Relaxed structures from a DFT study of Co on Ta's site in LiTaO3 (R3c)

They can include metastable forms and reference structures, such as a clean host or a free molecule. Learned potentials proposed many of the starting structures, and made any amorphous part.

A periodic cell (CoLi38O114Ta37, charge +1, atomic moments summing to 2.7 μB), relaxed in r2SCAN:
190
Lattice="7.706 10.3812 4.6005 12.8434 -1.483 -4.6005 -5.1374 11.8642 -4.6005" pbc="T T T"
Li 7.707 10.384 -9.03
O 8.308 8.988 -7.453
O 6.196 10.552 -7.452
O 8.603 11.6 -7.456
Li 5.164 8.924 -6.883
Li 10.235 8.898 -6.896
Li 7.717 13.311 -6.893
Ta 10.274 5.92 -6.188
Ta 2.558 10.381 -6.187
Co 7.7 10.378 -6.179
Ta 10.279 14.833 -6.187
O 6.814 9.145 -5.289
O 9.203 10.233 -5.286
O 7.075 11.76 -5.285
O 12.194 3.013 -5.222
O 9.277 4.61 -5.218
O 6.797 5.72 -5.222
O 11.92 5.73 -5.218
O 4.553 7.496 -5.238
O 9.627 7.482 -5.244
O 1.568 9.052 -5.218
O 11.776 9.093 -5.236
O -0.92 10.175 -5.222
O 4.23 10.167 -5.24
O 1.921 11.904 -5.22
O 12.194 11.925 -5.223
O 4.122 13.494 -5.221
O 9.254 13.492 -5.242
O 6.783 14.549 -5.238
O 11.915 14.626 -5.219
O 9.623 16.357 -5.219
O 11.839 17.949 -5.22
Li 10.269 2.95 -4.57
Li 2.579 7.408 -4.58
Li 7.731 7.409 -4.603
Li 12.841 7.423 -4.58
Li 5.113 11.841 -4.595
Li -0.012 11.87 -4.569
Li 10.271 11.895 -4.586
Li 7.695 16.302 -4.58
Li 12.855 16.313 -4.57
Ta 7.697 4.442 -3.875
Ta 12.826 4.442 -3.872
Ta 10.28 8.845 -3.873
Ta 0.001 8.91 -3.872
Ta 5.093 8.914 -3.877
Ta 12.849 13.342 -3.876
Ta 2.564 13.352 -3.876
Ta 7.741 13.373 -3.875
Ta 10.284 17.782 -3.87
Ta 10.309 -0.035 -3.845
Ta -2.619 13.328 -3.844
Ta 15.417 17.843 -3.845
O 6.156 7.597 -2.971
O 8.6 8.704 -2.962
O 5.805 10.441 -2.962
O 10.885 10.431 -2.976
O 8.707 11.993 -2.961
O 6.067 13.111 -2.973
O 8.637 -0.221 -2.914
O 5.766 1.524 -2.922
O 10.929 1.518 -2.914
O 3.563 3.125 -2.919
O 8.711 3.113 -2.92
O 13.836 3.126 -2.919
O 6.058 4.235 -2.919
O 11.188 4.233 -2.912
O 3.21 5.991 -2.935
O 8.353 5.976 -2.925
O 13.475 5.979 -2.92
O 1.007 7.581 -2.918
O 11.25 7.563 -2.915
O -1.645 8.695 -2.92
O 3.494 8.714 -2.918
O 13.749 8.681 -2.935
O 0.638 10.435 -2.913
O 16.055 10.422 -2.922
O -1.586 12.016 -2.911
O 3.566 12.02 -2.924
O 13.848 12.027 -2.918
O 0.906 13.14 -2.921
O 11.192 13.142 -2.927
O 16.341 13.13 -2.921
O -1.944 14.87 -2.914
O 3.205 14.878 -2.921
O 8.367 14.858 -2.918
O 13.493 14.885 -2.922
O 1.003 16.484 -2.92
O 6.15 16.465 -2.933
O 11.283 16.469 -2.911
O 16.416 16.489 -2.912
O 3.491 17.592 -2.921
O 8.629 17.578 -2.919
O 13.764 17.603 -2.913
O 10.92 19.317 -2.919
Li 7.696 1.469 -2.271
Li -0.003 5.928 -2.266
Li 5.138 5.934 -2.284
Li 15.411 5.928 -2.266
Li 2.555 10.392 -2.252
Li 7.704 10.377 -2.281
Li 12.834 10.378 -2.284
Li -0.008 14.838 -2.27
Li 5.137 14.821 -2.284
Li 10.29 14.828 -2.251
Li 15.422 14.826 -2.271
Li 7.702 19.277 -2.265
Li 10.265 5.91 -2.249
Ta 10.255 2.95 -1.586
Ta -0.015 2.955 -1.576
Ta 5.119 2.952 -1.565
Ta 2.553 7.394 -1.566
Ta 7.7 7.414 -1.592
Ta 12.867 7.407 -1.564
Ta 17.991 7.404 -1.576
Ta -0.005 11.883 -1.585
Ta 5.14 11.864 -1.592
Ta 10.272 11.855 -1.591
Ta 15.427 11.852 -1.565
Ta 2.565 16.329 -1.565
Ta 7.696 16.332 -1.565
Ta 12.861 16.301 -1.585
Ta 5.135 20.774 -1.576
O 1.913 0.048 -0.61
O 4.112 1.648 -0.601
O 1.617 2.744 -0.588
O 6.776 2.752 -0.62
O 4.487 4.496 -0.62
O 9.641 4.482 -0.616
O 1.566 6.083 -0.614
O 6.692 6.098 -0.639
O 11.841 6.094 -0.622
O 4.216 7.212 -0.63
O 9.348 7.203 -0.634
O 14.496 7.213 -0.614
O 1.927 8.942 -0.625
O 7.061 8.946 -0.633
O 12.192 8.941 -0.631
O 17.361 8.926 -0.589
O 4.133 10.544 -0.633
O 9.269 10.537 -0.631
O 14.409 10.534 -0.618
O 19.547 10.529 -0.609
O 11.918 11.641 -0.642
O 17.062 11.634 -0.604
O 1.628 11.652 -0.616
O 6.785 11.654 -0.633
O 4.504 13.397 -0.641
O 9.633 13.39 -0.635
O 14.775 13.39 -0.621
O 1.563 14.996 -0.619
O 6.707 14.984 -0.628
O 11.844 15.004 -0.615
O 4.218 16.107 -0.62
O 9.348 16.103 -0.624
O 7.052 17.844 -0.615
O 1.94 17.855 -0.604
O 4.136 19.468 -0.586
O 1.652 20.556 -0.613
Li 2.563 4.43 0.04
Li 7.702 4.447 0.034
Li 5.137 8.899 0.035
Li 10.268 8.893 0.036
Li 15.427 8.9 0.041
Li 2.569 13.345 0.034
Li 7.708 13.34 0.036
Li 12.841 13.341 0.034
Li 5.122 17.805 0.04
Ta 5.133 5.93 0.715
Ta 10.273 5.932 0.723
Ta 2.567 10.375 0.722
Ta 7.703 10.378 0.72
Ta 12.839 10.376 0.716
Ta 5.136 14.827 0.715
Ta 10.268 14.827 0.722
O 3.484 5.722 1.677
O 5.781 7.461 1.676
O 10.912 7.459 1.686
O 3.568 9.062 1.688
O 8.709 9.057 1.678
O 13.846 9.054 1.678
O 6.055 10.17 1.677
O 11.192 10.175 1.678
O 8.346 11.912 1.676
O 6.136 13.503 1.679
O 8.629 14.619 1.686
O 5.779 16.363 1.677
Li 7.706 7.415 2.349
Li 5.135 11.855 2.348
Li 10.267 11.863 2.349

A periodic cell (CoLi38O114Ta37, charge +3, atomic moments summing to 4.6 μB), relaxed in r2SCAN:
190
Lattice="7.706 10.3812 4.6005 12.8434 -1.483 -4.6005 -5.1374 11.8642 -4.6005" pbc="T T T"
O 8.245 9.156 -7.552
O 6 10.472 -7.59
O 8.572 11.772 -7.646
Li 5.016 8.852 -6.948
Li 10.254 8.878 -6.93
Li 7.695 13.41 -6.915
Co 7.526 10.648 -6.711
Ta 10.29 5.949 -6.165
Ta 2.581 10.372 -6.18
Ta 10.275 14.832 -6.196
O 7.023 11.831 -5.546
O 4.31 10.135 -5.261
O 9.267 13.469 -5.254
O 12.19 3.018 -5.208
O 9.275 4.623 -5.218
O 6.824 5.734 -5.204
O 11.939 5.733 -5.204
O 4.636 7.548 -5.224
O 9.664 7.487 -5.176
O 1.597 9.059 -5.189
O 11.775 9.097 -5.188
O 7.974 9.64 -5.157
O -0.898 10.179 -5.215
O 1.956 11.896 -5.205
O 12.188 11.938 -5.206
O 4.129 13.494 -5.198
O 6.801 14.551 -5.248
O 11.918 14.635 -5.209
O 9.634 16.344 -5.201
O 11.854 17.95 -5.206
O 9.201 10.108 -5.053
Li 10.284 3.005 -4.61
Li 2.497 7.374 -4.56
Li 12.883 7.392 -4.569
Li 0.045 11.849 -4.597
Li 5.133 11.84 -4.579
Li 7.701 16.296 -4.588
Li 12.843 16.324 -4.586
Li 10.329 11.99 -4.469
Li 7.832 7.283 -4.416
Ta 10.185 0.088 -3.982
Ta 7.72 4.425 -3.873
Ta 0.008 8.919 -3.856
Ta 2.562 13.346 -3.859
Ta -2.502 13.367 -3.938
Ta 7.761 13.385 -3.878
Ta 12.843 13.387 -3.884
Ta 10.284 17.76 -3.859
Ta 15.385 17.838 -3.904
Ta 12.819 4.449 -3.847
Ta 4.963 8.908 -3.78
Ta 10.397 8.763 -3.74
O 6.191 7.654 -3.001
O 5.816 10.424 -2.992
O 8.732 11.983 -2.99
O 6.083 13.075 -3.005
O 8.615 -0.206 -2.929
O 5.778 1.53 -2.917
O 10.908 1.51 -2.928
O 3.577 3.139 -2.918
O 8.712 3.103 -2.911
O 13.843 3.128 -2.906
O 6.065 4.243 -2.912
O 11.186 4.228 -2.897
O 3.209 6.025 -2.939
O 8.346 5.965 -2.908
O 13.513 5.955 -2.887
O 0.999 7.575 -2.904
O -1.637 8.706 -2.9
O 8.695 8.661 -2.866
O 13.747 8.666 -2.914
O 3.407 8.757 -2.856
O 0.615 10.45 -2.895
O 10.937 10.401 -2.919
O 16.039 10.434 -2.932
O -1.643 12.034 -2.865
O 3.564 12.013 -2.915
O 13.828 12.032 -2.921
O 0.898 13.136 -2.914
O 11.199 13.147 -2.922
O 16.324 13.139 -2.942
O 8.369 14.842 -2.909
O -1.912 14.887 -2.931
O 3.202 14.876 -2.893
O 13.513 14.909 -2.909
O 6.153 16.443 -2.912
O 1.008 16.5 -2.906
O 11.308 16.485 -2.881
O 16.423 16.589 -2.878
O 3.495 17.592 -2.906
O 8.633 17.566 -2.906
O 13.782 17.646 -2.889
O 10.896 19.319 -2.914
O 11.308 7.431 -2.846
Li -0.028 5.926 -2.265
Li 15.432 5.915 -2.259
Li 5.145 5.959 -2.278
Li 7.719 10.366 -2.266
Li 12.848 10.366 -2.253
Li 5.15 14.797 -2.287
Li 0.012 14.855 -2.269
Li 15.454 14.866 -2.274
Li 7.716 19.285 -2.262
Li 7.689 1.465 -2.236
Li 10.259 5.861 -2.188
Li 2.505 10.439 -2.187
Li 10.302 14.843 -2.211
Ta 10.256 2.936 -1.567
Ta -0.008 2.977 -1.575
Ta 5.156 2.992 -1.59
Ta 7.714 7.417 -1.555
Ta 17.96 7.416 -1.587
Ta -0.028 11.895 -1.566
Ta 5.145 11.857 -1.592
Ta 10.278 11.859 -1.571
Ta 15.354 11.881 -1.622
Ta 2.582 16.328 -1.573
Ta 12.894 16.309 -1.563
Ta 5.161 20.774 -1.582
Ta 2.518 7.364 -1.521
Ta 12.905 7.381 -1.515
Ta 7.684 16.34 -1.549
O 4.524 13.4 -0.654
O 1.943 0.069 -0.637
O 4.158 1.631 -0.611
O 6.786 2.75 -0.612
O 1.652 2.772 -0.63
O 4.491 4.491 -0.612
O 9.654 4.477 -0.605
O 1.561 6.047 -0.59
O 6.678 6.095 -0.641
O 11.871 6.074 -0.567
O 4.205 7.21 -0.631
O 9.354 7.184 -0.597
O 14.543 7.203 -0.596
O 1.909 8.931 -0.601
O 7.059 8.942 -0.616
O 12.218 8.921 -0.604
O 17.308 8.958 -0.642
O 4.126 10.549 -0.63
O 9.271 10.545 -0.626
O 14.414 10.543 -0.622
O 19.535 10.544 -0.625
O 1.613 11.646 -0.611
O 6.79 11.648 -0.642
O 11.922 11.639 -0.626
O 17.046 11.704 -0.647
O 9.652 13.397 -0.621
O 14.76 13.402 -0.622
O 1.562 15.013 -0.613
O 6.706 14.988 -0.616
O 11.86 15.037 -0.594
O 4.215 16.129 -0.603
O 9.353 16.092 -0.63
O 1.944 17.881 -0.58
O 7.06 17.852 -0.597
O 4.151 19.501 -0.556
O 1.643 20.58 -0.641
Li 2.561 4.435 0.046
Li 7.705 4.453 0.04
Li 5.131 8.904 0.049
Li 10.279 8.897 0.048
Li 2.577 13.346 -0.001
Li 7.709 13.344 0.038
Li 12.829 13.349 0.042
Li 15.416 8.887 0.055
Li 5.127 17.83 0.072
Ta 5.132 5.936 0.722
Ta 10.29 5.921 0.746
Ta 2.553 10.375 0.731
Ta 7.705 10.383 0.722
Ta 12.859 10.376 0.726
Ta 5.138 14.841 0.719
Ta 10.268 14.842 0.735
O 3.483 5.722 1.686
O 5.771 7.472 1.672
O 10.923 7.451 1.706
O 3.566 9.055 1.677
O 8.718 9.067 1.685
O 13.864 9.06 1.709
O 6.055 10.177 1.67
O 11.206 10.172 1.675
O 8.34 11.922 1.675
O 6.138 13.521 1.683
O 8.626 14.637 1.687
O 5.758 16.379 1.691
Li 5.136 11.864 2.231
Li 7.698 7.439 2.27
Li 10.26 11.869 2.266
Li 7.731 10.393 4.418

A periodic cell (CoLi38O114Ta37, charge +6, atomic moments summing to 1.8 μB), relaxed in r2SCAN with forces of up to 0.12 eV/Å left:
190
Lattice="7.706 10.3812 4.6005 12.8434 -1.483 -4.6005 -5.1374 11.8642 -4.6005" pbc="T T T"
O 6.136 10.437 -7.514
O 8.696 10.775 -6.953
Li 5.034 8.843 -6.868
Li 7.649 13.494 -6.783
Ta 10.252 5.946 -6.212
Ta 2.608 10.365 -6.212
Co 7.247 10.554 -6.231
Ta 10.205 14.797 -6.2
O 6.971 9.213 -5.283
O 11.687 9.249 -5.304
O 10.48 9.908 -5.308
O 4.277 10.133 -5.261
O 6.882 11.915 -5.33
O 12.233 11.92 -5.257
O 9.196 13.412 -5.292
O 4.185 13.466 -5.255
O 12.199 3.005 -5.209
O 9.292 4.603 -5.216
O 6.807 5.696 -5.243
O 11.901 5.71 -5.227
O 4.572 7.478 -5.216
O 9.612 7.478 -5.17
O 1.601 9.057 -5.186
O -0.899 10.195 -5.223
O 1.964 11.899 -5.225
O 6.797 14.569 -5.223
O 11.882 14.556 -5.245
O 9.617 16.301 -5.18
O 11.812 17.907 -5.22
Li 0.097 11.817 -4.761
Li 10.309 3.007 -4.601
Li 2.599 7.367 -4.588
Li 10.361 11.967 -4.555
Li 12.681 16.21 -4.64
Li 7.69 16.32 -4.555
Li 7.676 7.342 -4.538
Li 5.086 11.82 -4.492
Ta -2.3 13.37 -4.125
Ta 10.23 0.101 -3.992
Ta 2.697 13.343 -4.003
Ta 15.209 17.549 -3.967
Ta 7.778 4.457 -3.912
Ta 12.841 4.499 -3.87
Ta 0.039 8.895 -3.933
Ta 12.844 13.356 -3.902
Ta 10.269 17.747 -3.863
Ta 5.064 8.899 -3.839
O -3.888 10.02 -3.828
Ta 7.744 13.365 -3.835
Ta 10.184 8.66 -3.652
O 5.799 1.551 -2.978
O 6.071 4.306 -2.953
O 6.174 7.595 -2.975
O 5.79 10.433 -2.954
O -1.463 12.038 -3.022
O 8.732 11.952 -2.995
O 6.079 13.095 -2.951
O 11.197 13.078 -2.954
O 0.972 13.296 -2.998
O 3.282 14.869 -2.959
O 8.666 -0.232 -2.922
O 10.95 1.518 -2.931
O 3.593 3.127 -2.925
O 8.724 3.114 -2.923
O 13.82 3.118 -2.924
O 11.191 4.239 -2.908
O 3.196 5.995 -2.944
O 8.358 5.991 -2.926
O 3.488 8.702 -2.898
O 8.535 8.725 -2.855
O 13.722 8.687 -2.89
O 10.88 10.302 -2.901
O 16.036 10.407 -2.942
O 3.57 12.018 -2.939
O 13.834 12.01 -2.914
O 16.336 13.118 -2.933
O -1.986 14.817 -2.927
O 8.379 14.836 -2.882
O 13.49 14.895 -2.949
O 1.023 16.446 -2.935
O 6.147 16.446 -2.891
O 16.379 16.437 -2.905
O 11.304 16.453 -2.903
O 3.488 17.599 -2.88
O 8.624 17.551 -2.893
O 10.899 19.299 -2.909
O 13.516 5.929 -2.835
O 11.22 7.424 -2.782
O 0.975 7.621 -2.837
O -1.574 8.711 -2.829
O 0.631 10.41 -2.841
O 13.751 17.662 -2.835
Li -2.49 10.442 -2.653
Li 7.716 1.475 -2.36
Li -0.024 5.905 -2.256
Li 5.124 5.984 -2.31
Li 12.804 10.357 -2.342
Li 5.203 14.781 -2.262
Li 15.406 14.788 -2.259
Li 7.729 19.258 -2.338
Li 15.426 5.888 -2.249
Li 2.586 10.354 -2.208
Li 7.658 10.412 -2.24
Li 10.305 14.797 -2.245
Li -0.05 14.961 -2.248
Li 10.231 5.851 -2.146
Ta 0.187 12.099 -1.792
Ta 5.256 3.079 -1.696
Ta 15.381 11.88 -1.66
Ta 10.305 2.982 -1.612
Ta 2.587 7.349 -1.555
Ta 17.951 7.363 -1.586
Ta 5.123 11.836 -1.563
Ta 10.265 11.827 -1.584
Ta 2.624 16.196 -1.643
Ta -0.024 2.958 -1.548
Ta 7.653 7.366 -1.516
Ta 12.89 7.376 -1.544
Ta 7.705 16.315 -1.548
Ta 12.84 16.263 -1.549
Li 0.068 8.785 -1.038
O 1.957 0.121 -0.672
O 4.273 1.621 -0.675
O 6.849 2.768 -0.691
O 11.936 11.61 -0.676
O 1.63 2.732 -0.551
O 4.476 4.451 -0.621
O 9.657 4.479 -0.6
O 6.67 6.027 -0.63
O 1.561 6.075 -0.595
O 4.234 7.174 -0.628
O 9.32 7.174 -0.591
O 14.512 7.184 -0.58
O 1.941 8.928 -0.635
O 7.033 8.892 -0.564
O 12.214 8.917 -0.589
O 17.393 8.899 -0.556
O 4.108 10.54 -0.618
O 9.26 10.523 -0.608
O 14.47 10.507 -0.619
O 1.612 11.637 -0.631
O 6.778 11.619 -0.624
O 17.082 11.662 -0.644
O 4.516 13.391 -0.629
O 9.646 13.358 -0.617
O 14.79 13.376 -0.627
O 1.582 14.95 -0.629
O 6.717 14.97 -0.596
O 11.839 14.97 -0.609
O 4.222 16.1 -0.609
O 9.352 16.089 -0.606
O 1.859 17.741 -0.642
O 7.058 17.839 -0.583
O 1.628 20.434 -0.644
O 11.853 6.1 -0.533
O 19.611 10.481 -0.544
O 4.213 19.576 -0.415
Li 10.273 8.875 -0.078
Li 12.843 13.31 -0.05
Li 7.708 4.45 0.008
Li 15.47 8.834 0.031
Li 2.613 13.312 0.035
Li 7.707 13.302 0.048
Li 2.531 4.444 0.052
Li 5.111 8.874 0.052
Li 5.167 17.731 0.083
Ta 12.956 10.379 0.636
Ta 5.111 5.878 0.733
Ta 2.505 10.333 0.74
Ta 7.687 10.367 0.731
Ta 5.163 14.816 0.719
Ta 10.252 14.807 0.733
Ta 10.279 5.899 0.751
O 11.232 10.24 1.649
O 3.468 5.659 1.689
O 5.737 7.426 1.67
O 3.545 9.047 1.703
O 8.718 9.06 1.727
O 13.859 9.067 1.708
O 6.057 10.14 1.71
O 8.322 11.902 1.684
O 6.13 13.494 1.72
O 8.636 14.587 1.72
O 5.76 16.376 1.676
O 10.88 7.45 1.769
Li 10.244 11.918 2.086
Li 7.649 7.426 2.155
Li 5.104 11.823 2.177
Ta 10.404 9.041 2.865
Li 7.749 10.224 4.325

A periodic cell (CoLi16O48Ta15, charge +6, net moment 2 μB), relaxed in HSE06 with forces of up to 0.13 eV/Å left:
80
Lattice="5.1374 -8.8982 0 -5.1374 -8.8982 0 -5.1374 -2.9661 -9.201" pbc="T T T"
Li -2.753 -16.327 -9.096
Li -2.557 -7.355 -8.997
Ta -7.403 -10.319 -8.678
Ta -2.511 -10.251 -8.553
Ta -5.187 -14.817 -8.477
Ta -5.327 -6.148 -8.516
O -3.912 -4.755 -8.455
O -6.667 -11.596 -7.508
O -4.179 -10.443 -7.522
O -7.12 -8.802 -7.508
O -1.948 -8.82 -7.469
O -4.172 -16.029 -7.366
O -6.754 -15.011 -7.365
O -1.666 -14.986 -7.403
O -4.61 -13.285 -7.372
O -1.655 -11.743 -7.389
O -4.163 -7.218 -7.426
Li -7.662 -13.265 -7.256
Li -2.696 -13.421 -6.892
O 0.874 -11.531 -6.83
Li -0.108 -8.679 -6.78
Li -5.15 -8.782 -6.749
Ta -4.972 -11.618 -6.322
Ta -2.553 -16.34 -6.141
Co -0.533 -11.67 -6.109
Ta -2.624 -7.371 -6.095
Li -5.056 -14.918 -5.656
O -0.845 -10.279 -5.264
O -3.611 -17.68 -5.232
O -3.129 -14.728 -5.172
O -6.343 -12.955 -5.21
O -0.827 -12.982 -5.175
O -3.512 -12.068 -5.185
O -5.729 -10.3 -5.172
O -0.926 -7.646 -5.189
O -2.379 -3.471 -5.247
O -3.592 -8.68 -5.12
O -6.096 -7.628 -5.144
O -3.21 -5.858 -5.045
Li -0.027 -14.889 -4.5
Li -7.591 -10.295 -4.498
Li -2.695 -10.334 -4.547
Ta 0.105 -8.814 -3.866
Ta -2.667 -13.34 -3.815
Ta -5.154 -8.872 -3.813
Ta -2.657 -4.657 -3.546
O -1.653 -18.073 -2.869
O -1.589 -14.579 -2.864
O -1.986 -11.781 -2.859
O 0.98 -10.221 -2.923
O -1.595 -9.057 -2.927
O 0.763 -7.374 -2.858
O -4.578 -7.307 -2.852
O 0.831 -13.518 -2.758
O -4.267 -13.429 -2.831
O -4.125 -10.144 -2.807
O -2.015 -3.018 -2.841
O -1.586 -5.914 -2.715
Li -2.458 -16.358 -2.392
Li -5.246 -11.708 -2.386
Li -2.685 -7.504 -2.428
Li -0.051 -11.829 -2.269
Ta -2.437 -10.242 -1.688
Ta 0.141 -5.92 -1.666
Ta -0.049 -14.83 -1.463
Ta 2.518 -10.4 -1.532
O -3.102 -8.698 -0.673
O -0.928 -10.556 -0.569
O 1.731 -6.081 -0.605
O -0.655 -4.524 -0.556
O -0.976 -1.829 -0.619
O -0.943 -16.236 -0.52
O -0.704 -13.317 -0.487
O 1.506 -11.689 -0.535
O 1.99 -8.871 -0.502
O -0.781 -7.273 -0.547
O -3.565 -6.134 -0.458
O -3.523 -11.528 -0.385
Li -5.037 -9.097 -0.318
Li 0.117 -8.983 -0.032

A periodic cell (CoLi16O48Ta15, charge +4, net moment 2 μB), relaxed in HSE06 with forces of up to 0.23 eV/Å left:
80
Lattice="5.1374 -8.8982 0 -5.1374 -8.8982 0 -5.1374 -2.9661 -9.201" pbc="T T T"
Li -2.634 -16.338 -9.133
Li -5.056 -11.951 -9.143
Li -2.574 -7.384 -9.112
Ta -7.607 -10.404 -8.57
Ta -5.159 -14.847 -8.52
Ta -2.554 -10.4 -8.482
Ta -5.189 -5.949 -8.522
O -4.352 -19.399 -7.626
O -4.597 -13.325 -7.463
O -1.522 -11.812 -7.509
O -4.185 -10.666 -7.492
O -7.134 -8.86 -7.507
O -1.931 -8.923 -7.459
O -4.115 -7.185 -7.487
O -4.507 -4.292 -7.459
O -4.121 -16.057 -7.431
O -6.728 -15.104 -7.438
O -1.601 -15.002 -7.446
O -6.806 -11.676 -7.423
Li -2.684 -13.404 -6.981
Li -5.146 -17.627 -6.905
Li -5.136 -8.908 -6.877
Li -2.53 -4.537 -6.896
Co 0.07 -11.721 -6.777
Ta -2.518 -16.331 -6.168
Ta -5.161 -11.847 -6.169
Ta -2.619 -7.468 -6.171
Li -5.148 -14.861 -5.607
O 1.296 -11.884 -5.25
O -3.59 -17.578 -5.172
O -3.104 -14.711 -5.217
O -6.228 -13.168 -5.207
O -3.516 -12.138 -5.175
O -0.56 -10.666 -5.234
O -5.798 -10.343 -5.196
O -3.587 -8.77 -5.193
O -0.923 -7.752 -5.224
O -6.044 -7.638 -5.193
O -3.172 -5.904 -5.179
O -0.051 -11.909 -4.816
Li -2.623 -10.437 -4.53
Li 2.555 -10.314 -4.5
Li -5.022 -6.115 -4.418
Ta -5.156 -8.938 -3.878
Ta 0.07 -8.742 -3.785
Ta -2.469 -4.623 -3.776
Ta -2.829 -13.389 -3.747
O -1.573 -14.585 -2.962
O -2.007 -2.966 -2.951
O -1.629 -18.053 -2.875
O 0.929 -13.612 -2.95
O -1.99 -11.847 -2.949
O -4.139 -10.195 -2.859
O 1.001 -10.19 -2.92
O -1.594 -9.154 -2.945
O -4.559 -7.399 -2.879
O 0.719 -7.333 -2.783
O -1.595 -5.869 -2.752
O -4.345 -13.483 -2.741
Li -0.019 -11.891 -2.363
Li -2.653 -7.54 -2.352
Li -2.453 -16.335 -2.291
Li -0.104 -2.848 -2.287
Ta -0.005 -14.802 -1.577
Ta -2.536 -10.419 -1.59
Ta 2.506 -10.423 -1.586
Ta 0.017 -5.945 -1.467
Li -5.148 -8.916 -0.764
O -1.058 -16.137 -0.659
O -3.166 -8.835 -0.655
O -0.932 -1.768 -0.668
O -0.67 -13.31 -0.597
O 1.554 -11.739 -0.596
O -0.914 -10.597 -0.608
O 1.959 -8.904 -0.561
O -3.533 -6.16 -0.573
O -3.563 -11.648 -0.535
O -0.936 -7.316 -0.516
O 1.629 -6.132 -0.5
O -0.672 -4.452 -0.484

A periodic cell (CoLi16O48Ta15, charge +3, net moment 5 μB), relaxed in HSE06 with forces of up to 0.17 eV/Å left:
80
Lattice="5.1374 -8.8982 0 -5.1374 -8.8982 0 -5.1374 -2.9661 -9.201" pbc="T T T"
Li -2.601 -16.31 -9.143
Li -5.113 -11.931 -9.146
Li -2.588 -7.366 -9.12
Ta -5.165 -14.847 -8.531
Ta -7.7 -10.402 -8.472
Ta -2.629 -10.363 -8.518
Ta -5.159 -5.855 -8.468
O -4.284 -19.4 -7.594
O -1.739 -11.847 -7.55
O -4.601 -4.2 -7.587
O -6.745 -15.083 -7.454
O -1.613 -14.992 -7.458
O -4.616 -13.31 -7.477
O -4.241 -10.626 -7.502
O -1.956 -8.92 -7.469
O -7.102 -8.836 -7.494
O -4.114 -7.139 -7.467
O -4.127 -16.042 -7.432
O -6.808 -11.691 -7.398
Li -2.752 -13.432 -6.97
Li -5.114 -17.697 -6.923
Li -5.141 -8.885 -6.863
Li -2.583 -4.507 -6.923
Co -0.203 -11.657 -6.724
Ta -2.504 -16.324 -6.177
Ta -5.166 -11.841 -6.165
Ta -2.603 -7.457 -6.162
Li -5.127 -14.851 -5.61
O -0.756 -10.479 -5.593
O -3.586 -17.577 -5.191
O -3.1 -14.707 -5.219
O -6.176 -13.178 -5.169
O -3.509 -12.138 -5.194
O -5.799 -10.336 -5.189
O -3.596 -8.752 -5.197
O -0.905 -7.707 -5.234
O -6.042 -7.625 -5.187
O 0.296 -12.569 -5.128
O -3.136 -5.913 -5.143
O -3.621 -3.285 -5.071
Li -2.609 -10.43 -4.567
Li -2.555 -19.147 -4.489
Li -5.01 -6.078 -4.401
Ta -5.145 -8.93 -3.856
Ta 0.074 -8.724 -3.802
Ta -2.822 -13.381 -3.746
Ta -2.413 -4.629 -3.727
O -1.547 -14.575 -2.969
O -1.948 -11.836 -2.994
O 1.002 -10.226 -3.003
O -1.594 -9.156 -2.98
O -1.658 -18.043 -2.917
O 1.001 -13.625 -2.867
O -4.134 -10.212 -2.881
O -4.547 -7.39 -2.882
O -1.954 -2.979 -2.903
O 0.717 -7.353 -2.774
O -4.33 -13.496 -2.747
O -1.571 -5.935 -2.73
Li -0.005 -11.897 -2.408
Li -2.462 -16.323 -2.289
Li -2.646 -7.545 -2.28
Li -0.07 -2.868 -2.206
Ta 0.004 -14.823 -1.553
Ta -2.536 -10.406 -1.611
Ta 2.51 -10.397 -1.596
Ta -0.042 -5.936 -1.418
O -3.125 -8.826 -0.672
O -0.958 -1.728 -0.662
O -1.055 -16.152 -0.637
O -0.672 -13.317 -0.589
O 1.552 -11.709 -0.603
O -3.568 -11.636 -0.569
O -0.917 -10.6 -0.628
O 1.903 -8.87 -0.622
O -3.523 -6.148 -0.568
O -0.948 -7.282 -0.459
O 1.639 -6.095 -0.532
O -0.655 -4.408 -0.493
Li -5.11 -8.911 -0.316
